| Compound | Space group | System | Theory | Result | measured |
|---|---|---|---|---|---|
| Li₄₇N₁₁Te₇ | P1 | - | r2SCAN | net spin moment 0.00 μB per atom | - |
| CsRb2YBr6 | C2/c | - | r²SCAN+rVV10 | net spin moment 0.00 μB per atom | - |
| radium protactinium titanium oxide Ra₂PaTiO₆ | Fm-3m | - | r2SCAN | ρ 8.78 g/cm3; formation energy ΔE_cp relative to the most competing phases -7 meV/atom; cohesive energy 6.50 eV/atom | - |
| bronze-phase titania | - | - | r²SCANh | computed E_g^dir 4.32 eV; ρ 3.75 g/cm3 | density 3.73 g/cm³ (TiO2(B), monoclinic); TiO2 (anatase, I41/amd): smallest direct gap 3.5 eV |
| Fe(OH)3 | P63 | - | r²SCAN+rVV10 | ρ 3.45 g/cm3; formation energy ΔE_cp relative to the most competing phases 27 meV/atom; cohesive energy 4.20 eV/atom | Fe(OH)3 (monoclinic, P21/c): density 3120 kg/m³; Fe(OH)3 (phase not stated): cohesive energy 2639.8 kJ/mol (standard enthalpy of atomisation at 298 K) |
| Hf-Co-Pd-Sn compound Hf₃Co₂PdSn₃ | P-62m | - | r2SCAN | bulk modulus B_0 145 GPa | - |
| NeCoF₃ | Cmmm | - | r²SCAN+U | heat of formation -1.67 eV/atom | - |
| CuNiO(PO₄) | C2/c | - | r2SCAN | ρ 4.63 g/cm3; formation energy ΔE_cp relative to the most competing phases 37 meV/atom; cohesive energy 4.82 eV/atom | - |
| Sc-Mg-In compound ScMgIn | Cmmm | (100) face | r2SCAN | surface energy γ 1.13 J/m2 | - |
| rubidium sodium gadolinium oxide Rb₃Na₂Gd₅O₁₀ | P-1 | - | r2SCAN | heat of formation -2.85 eV/atom | - |
| Ba₄Fe₂Po₂O₁₁ | Cm | - | r2SCAN | computed bandgap energy 1.80 eV | - |
| rutile VO2 | P42/mnm | - | r²SCAN+U+rVV10 fit to orders, mean field | T_C^MFA (total-energy mapping) 96 K | - |
| Eu-Ag-Bi compound EuAgBi | P6₃mc | - | r2SCAN | V/N 28.0 Å³/atom | EuAgBi (P63/mmc): volume 27.94 Å³/atom (diffraction) |
| strontium iron vanadium oxide SrFeVO₅ | C2/c | - | r²SCAN+U | maximum local moment m_max 3.80 Bohr magnetons; magnetisation μ_0M 0.00 T; E(lowest non-FM order) − E(FM) -165 meV per magnetic atom | - |
| RhSbSe | P2₁3 | - | a Pourbaix diagram (r²SCAN+D4, with tabulated energies of ions and oxides) | maximum fraction of atoms other than O and H dissolved or released as gas at pH 7 between −0.7 and 0.7 V 33 %; volume ratio of oxygen-containing solid products to the parent phase at its least stable potential between −0.7 and 0.7 V at pH 7 1.1; largest thermodynamic driving force for aqueous decomposition at pH 7 over the −0.7 to 0.7 V potential window 0.36 eV/atom | - |
| K-Ag-Bi compound K₂AgBi | Cmcm | - | HSE06 | computed bandgap energy 1.37 eV | - |